Simulation summary

According to PET-OMat-S (machine-learned potential), Cd2Hg3Se2S3 (Cm) has a volume of 28.1 Å³/atom.

At the DFT (r2SCAN) level, Hf4AuSnN2 (P-6m2) shows a volume of 16.2 Å³/atom.

At the PET-MAD-S 1.6+D3(BJ) (machine-learned potential) level, Pb2HgS2I2 (C2/m) shows a volume of 32.3 Å³/atom.

According to hybrid DFT (HSE06), Na3Ca2TaO6 (Fddd) has a volume of 12.8 Å³/atom. Experiment gives it a volume of 12.81 Å³/atom (298 K, diffraction).